rhombohedral LaCoO3: theory against experiment

Density
- calculated, LDA: 7.767 g/cm³
- calculated, HSE06: 7.5 g/cm³
- calculated, PBE: 7.24 g/cm³
- calculated, r2SCAN: 7.41 g/cm³
- calculated, r2SCANh: 7.48 g/cm³
- calculated, PBEsol: 7.559 g/cm³
- calculated, r2SCAN+U: 7.32 g/cm³
- experiment: 7.3 g/cm³ (perovskite, from unit-cell volume)
- experiment: 7280 kg/m³, or 7.28 g/cm³ (298 K, theoretical density from lattice constants)

Lattice constant c
- calculated, r2SCAN: 12.97 Å
- calculated, PBE: 13.12 Å
- calculated, PBEsol: 12.82 Å
- calculated, LDA: 12.72 Å
- calculated, HSE06: 12.95 Å
- experiment: 13.097 Å (rhombohedral perovskite, powder, hexagonal axes, X-ray diffraction)

Bulk modulus
- calculated, HSE06: 208 GPa
- experiment: 122 GPa (295 K, lattice parameters under high pressure)
- experiment: 150 GPa (high-pressure synchrotron X-ray powder diffraction)
- experiment: 134 GPa (powder, 120 K, neutron diffraction to 6 GPa)

Young's modulus
- calculated, HSE06: 265 GPa
- experiment: 83 GPa (ceramic)

Band gap
- calculated, r2SCAN+SOC: 0.45 eV
- calculated, RPBE: 0.00 eV
- calculated, MS-PBEl: 0.70 eV
- calculated, mBEEF: 0.80 eV
- calculated, DD-r2SCANH with spin-orbit coupling: 1.91 eV
- calculated, LDA: 0.00 eV
- calculated, PBEsol: 0.00 eV
- calculated, HSEsol: 0.00 eV
- calculated, MS1: 1.07 eV
- calculated, r2SCAN: 0.47 eV
- calculated, PBE: 0.00 eV
- calculated, HSE03: 2.36 eV
- calculated, HSE06: 2.64 eV
- calculated, vdW-DF: 0.00 eV
- experiment: 0.6 eV (rhombohedral distorted perovskite)
- experiment: 0.3 eV
- experiment: 0.5 eV (perovskite, low-spin state, t2g to eg gap)

Lattice constant a
- calculated, HSE06: 5.394 Å
- calculated, PBE: 5.489 Å
- calculated, PBEsol: 5.403 Å
- calculated, LDA: 5.351 Å
- calculated, r2SCAN: 5.423 Å
- experiment: 5.433 Å (rhombohedral perovskite)